DFT results

Within PET-OMAD-S (machine-learned potential), matlockite-type PbFBr is found to have an elastic stiffness c44 of 18.50 GPa, a Poisson's ratio from the Hill-averaged bulk and shear moduli of 0.329, an aggregate compressional wave velocity VP of 2.884 km/s, an isotropic aggregate VS of 1.457 km/s and a Debye temperature from elastic constants of 174.3 K.
B2 CuPd (Pm-3m, #221) was studied in PBE, where its volume equals 13.7 A^3/atom. Measurements on it find a volume of 13.34 Å³/atom (diffraction).